r2SCAN predicts that trigonal TiW3C2N2 (P3m1, #156) has a magnetic moment per atom of 0.10 Bohr magnetons per atom.
optB88-vdW predicts that trigonal ordered Hf0.25Zr0.75P (P3m1, #156) has a DOS within ~0.4 eV of EF of 0.316 states/eV per atom.
r2SCAN gives rhombohedral In8NAs7 (R3, #146) a formation energy per atom of -0.18 eV per atom.
PBEsol predicts that trigonal ZnO (P3m1, #156) (+2.4% uniaxial strain parallel to [11-20]) has an absorption edge at α = 10 μm⁻¹ of 2.510 eV, a reflectance at 589 nm of 14.09 %, a refractive index at 589 nm of 2.100, a k (589 nm) of 0.410, a refractive index at 193 nm of 2.057 and a k (193 nm) of 0.626. Experimentally, unstrained ZnO (zincite, P63mc) has a refractive index of 2.013 (at 589 nm).
PBEsol predicts that orthorhombic CoPdNi3 (Imm2, #44) (+1.2% uniaxial strain parallel to [001]) has a d_max from Co to its first coordination shell of 2.813 angstrom and a mean lateral strain ε_lat of -0.398 %.
rVV10 predicts that C10H11NTe (P-1) has a V/N of 10.4 A^3/atom. In experiments on it, the volume is 11.24 Å³/atom (294 K, diffraction).
PBEsol predicts that Ga6AlP6As (R3m) (at 3 GPa) has a calculated Eg of 1.08 eV.
rMS-RPBEl gives monoclinic TaNb2Mo3 (P2/m, #10) (-1% (001) biaxial strain) a DOS within ~0.2 eV of EF of 0.644 states/eV per atom.
PBEsol predicts that tetragonal La2CoGa8 (P4/mmm, #123) (using the Lu2CoGa8 cell parameters) has a DOS within ~0.4 eV of EF of 0.354 states/eV per atom.
PBEsol0 predicts that layered hexagonal MgMoN2 (+1% axial strain along [11-20] at fixed cross-section) has a calculated Eg of 1.99 eV.
r2SCAN predicts that orthorhombic Li2AgTaSe2S2 (Fmm2, #42) has a calculated Eg of 1.65 eV.
PBEsol gives trigonal CoNi2CuSn4 (P3m1, #156) a V/N of 17.0 A^3/atom.
HSE06 predicts that tetragonal ordered In0.6Ga0.4P (P4/mmm, #123) has a calculated Eg of 0.00 eV.
HSE06 gives cubic Sr2UPbO6 (Fm-3m, #225) (remark: doubtful: it includes the strain energy of another functional's geometry) a formation energy per atom of -2.61 eV per atom.
r2SCAN gives hexagonal HfZnGa (P63/mmc, #194) (using the TiZnGa cell parameters) a mean nearest-neighbour distance of 2.565 angstrom and an average distance from the Hf site to its 14 nearest neighbors of 2.856 angstrom.
PBEsol predicts that cubic Mg4Ir8Al3Si (Pm-3m, #221) has a bulk elastic modulus of 212 GPa.
PBEsol+DMFT gives T′-La2CuO4 (+0.8% (100) biaxial strain) a highest long-lived on-site d-electron moment in the paramagnetic (PM) phase of 0.148 Bohr magnetons, a max. d-shell μ_inst of 0.725 Bohr magnetons and a quasiparticle mass enhancement of 1.434.
TM predicts that trigonal In2Zn2O5 (P-3m1, #164) (remark: doubtful: it includes the strain energy of another functional's geometry) has a formation energy per atom of -1.43 eV per atom.
SCAN predicts that CaMgZnSi2 (I-4m2) (remark: doubtful: it includes the strain energy of another functional's geometry) has a formation energy per atom of -0.30 eV per atom.
PBEsol gives trigonal AlSiSb (P3m1, #156) (-1.5% (11-20) biaxial strain) a V/N of 25.6 A^3/atom.
HSE06 predicts that Ti3HfCN3 (P4/mmm) (+3% uniaxial strain along [110]) has a DOS within ~0.2 eV of EF of 0.293 states/eV per atom, an E(ε) − E(0) of 13.97 meV per atom and a uniaxial stress σ (positive in tension) of 14.50 GPa.
r²SCAN+rVV10+SOC predicts that trigonal Al3HfRh8 (P3m1, #156) has a V/N of 15.2 A^3/atom.
PET-OMat-S (machine-learned potential) predicts that orthorhombic FeRhNi4 (Amm2, #38) (-1% (001) biaxial strain) has an E(ε) − E(0) of 2.423 meV per atom and a mean in-plane stress (negative in compression) of -3.397 GPa.
r2SCAN gives tetragonal KCuPS4 (I-4, #82) (remark: doubtful) a hole conductivity effective mass (directional harmonic mean) of 1.067 m_e.
PBEsol predicts that tetragonal Ba2LiIn7 (P-4m2, #115) (remark: doubtful) has a DOS within ~0.2 eV of EF of 0.363 states/eV per atom.
r²SCAN+rVV10 gives CH3N3O2S (P-1) (+3% uniaxial strain along [001], other dimensions held) a hole conductivity effective mass (directional harmonic mean) of 5.309 m_e, an E(ε) − E(0) of 0.584 meV per atom and a uniaxial stress σ (positive in tension) of 0.512 GPa.
rSCAN gives tetragonal CoFePtNi (P4mm, #99) a DOS within ~0.2 eV of EF of 0.558 states/eV per atom, a mean Fermi speed of 3.968 10⁵ m/s, a near-EF spin polarization of -52.84 % and a largest atomic spin magnetic moment of 3.204 Bohr magnetons.
LDA predicts that cubic Ti6IrPt (Pm-3, #200) (remark: doubtful: it includes the strain energy of another functional's geometry) has a formation energy per atom of -0.64 eV per atom.
r2SCAN predicts that D019 WIr3 (P63/mmc, #194) (+0.8% (11-20) biaxial strain) has a V/N of 14.7 A^3/atom. In the lab, unstrained WIr3 (P63/mmc) shows a volume of 14.35 Å³/atom (diffraction).
MACE-MPA-0 (machine-learned potential) predicts that tetragonal FeIr4In3 (P4/mmm, #123) (+2.4% (001) biaxial strain) has a V/N of 16.4 A^3/atom.
r2SCAN gives rhombohedral CsBiS2 (R3m, #160) an elastic modulus C13 of 24.77 GPa, an elastic modulus C33 of 77.20 GPa, an elastic modulus C44 of 20.70 GPa, a ν_VRH of 0.275, a polycrystalline longitudinal sound velocity of 3.533 km s⁻¹ and a transverse acoustic velocity vT in polycrystalline form of 1.968 km s⁻¹.
MACE-MPA-0 (machine-learned potential) predicts that rhombohedral Ge7Si6C (R3m, #160) has a GH of 39.35 GPa, a Young's modulus E in the Hill approximation of 100.5 GPa, an elastic modulus C11 of 136.9 GPa, an elastic modulus C12 of 51.96 GPa, an elastic modulus C13 of 39.50 GPa and an elastic modulus C33 of 139.9 GPa.